C6H26As2Mn3N8S6 (P-1): theory against experiment

### Volume
| source | value | notes |
|---|---|---|
| r2SCAN+rVV10 | 10.57 Å³/atom | calculated |
| experiment | 11.07 Å³/atom | 293 K, diffraction |